DFT results

Calculations on SnPbTe2 in R-3m with DFT-PBEsol (remark: without LO-TO splitting) yield a highest-frequency Γ mode without LO–TO splitting of 110 cm^-1. In experiments on Pb0.5Sn0.5Te (alloy, cubic rocksalt, Fm-3m), the highest zone-centre phonon is 29.04 cm⁻¹ (5 K, inelastic neutron scattering).

With PET-OMat-S (machine-learned potential), we obtain for a two-dimensional crystal of TiSnSe4 (under an in-plane biaxial strain of +0.75%) a lowest optical phonon frequency at Γ (imaginary shown as negative) of -85.10 cm^-1.

With PBE+SOC, we obtain for gallium monoarsenide (GaAs) an E_f of -0.36 eV/atom. Measurements on it find a formation enthalpy of -74 kJ/mol (zincblende).

Calculations on aluminum orthoniobate (AlNbO4) in P-4m2, #115 with DFT-r2SCAN yield an E_f of -2.88 eV/atom.

With PET-OMAD-S (machine-learned potential), we obtain for rutile ruthenia a mean atomic volume of 10.3 Å³ per atom. When it is measured, the volume is 10.45 Å³/atom (diffraction).

With DFT-PBEsol, we obtain for AgAuTe in Cmcm, #63 (uniaxial strain ∥ [001]: -4.5%) a calculated energy band gap of 0.00 eV.

Calculations on Na2SO in P31m, #157 with HSE06@PBE yield a calculated minimum direct band gap of 2.863 eV.

With EAM (force field), we obtain for L10 CoPt in P4/mmm a mean atomic volume of 12.9 Å³ per atom. Experiment gives it a volume of 13.34 Å³/atom (diffraction).

Calculations on Ge3SnO8 in C2/m, #12 with WC yield a calculated energy band gap of 1.17 eV.

With PBE0@PBE, we obtain for Ga2AlP3 in P3m1 a calculated energy band gap of 2.90 eV.

Calculations on Al2B2N3As in P3m1 with PBE+D3(BJ) yield an E_f of -0.17 eV/atom.

With r2SCAN+D3(BJ), we obtain for HgZnSeTe in R3m, #160 (+1.2% equibiaxial strain in (0001)) (remark: doubtful: so small a gap may close between the k-points) a calculated energy band gap of 0.02 eV.

With rev-vdW-DF2, we obtain for TaMoSe2Te2 in P-6m2, #187 (uniaxial strain ∥ [1-100]: -1.2%) a calculated energy band gap of 0.00 eV.

Calculations on 1T-platinum ditelluride with PBE+D3(BJ) yield a calculated density of 10.33 g/cm³, a mean nearest-neighbour distance of 2.707 Å, a cell parameter a of 4.055 Å, a length of lattice vector c of 5.086 Å and a mean Te-site bond distance (CN = 3) of 2.707 Å. Experimentally, PtTe2 (P-3m1) has a density of 9.8 g/cm³ (CdI2 type, single crystal, slightly Pt-deficient, trace S, hydrostatic weighing) and a = 4.02 Å (CdI2 type).

Calculations on HfFePd in P-62c, #190 with DFT-PBE yield a net magnetization of 0.72 Bohr magnetons per atom.

With DFT-HSE06, we obtain for C in Fd-3m a calculated energy band gap of 5.37 eV. When C (Fd-3m) is measured, the band gap is 5.4 eV (diamond, 298 K).

With SevenNet-0 (machine-learned potential), we obtain for CoPdNi2Ge4 in Pm, #6 a lowest optical phonon frequency at Γ (imaginary shown as negative) of 69.25 cm^-1.

Calculations on Zr2Sn3O10 in Cmmm with MACE-MPA-0 (machine-learned potential) yield a shear modulus (VRH average) of 84.28 GPa and a Young's modulus (Voigt–Reuss–Hill average) of 218.7 GPa.

With PW91, we obtain for ScGaAl2N4 in Cm, #8 (remark: doubtful: it includes the strain energy of another functional's geometry) an E_f of -1.17 eV/atom.

Calculations on InGaSeTe in P63mc with PBE+D3(BJ) yield an E_f of -0.35 eV/atom.

With DFT-r2SCAN, we obtain for a two-dimensional crystal of vanadium(IV) sulfide (VS2) (under an in-plane biaxial strain of +3%) (remark: without LO-TO splitting) a highest-frequency Γ mode without LO–TO splitting of 420 cm^-1.

With DFT-PBE, we obtain for Ti2HfCN2 in P-3m1, #164 (remark: without LO-TO splitting) a highest-frequency Γ mode without LO–TO splitting of 605 cm^-1.

Calculations on Si2GeC in P6_3mc, #186 (+1.5% equibiaxial strain in (0001)) with DFT (LDA) yield a mean atomic volume of 15.1 Å³ per atom.

Calculations on Al3B5N8 in Pmm2, #25 (under an applied pressure of 1.5 GPa) with rev-vdW-DF2 yield a maximum distance from B to its first-shell neighbors of 1.606 Å and a ΔV/V_0 of -3.742 %.